First-principles data

compound, symmetry, case, method, remark, result, measured
fcc barium, -, -, r2SCAN+D4, -, V/N 65.7 Å³/atom, "Ba (Im-3m): volume = 62.50 Å³/atom (5 K, diffraction)"
cubic Cs₂NaBiI₆, "Fm-3m, #225", "biaxial ε_∥ = -0.75%, (111) plane", PBE, doubtful, directional harmonic mean hole mass ⟨1/m_h*⟩⁻¹ 1.048 m_0, -
monoclinic ordered Sn₀.₂₅Si₀.₇₅O₂, "C2/m, #12", ordered Cm structure, PBEsol, -, energy relative to the ordered P2/m structure -8.748 meV/atom, -
rhombohedral Sc₂BiAlO₆, "R3, #146", -, MACE-MPA-0+D3(BJ) (machine-learned potential), -, V/N 11.6 Å³/atom, -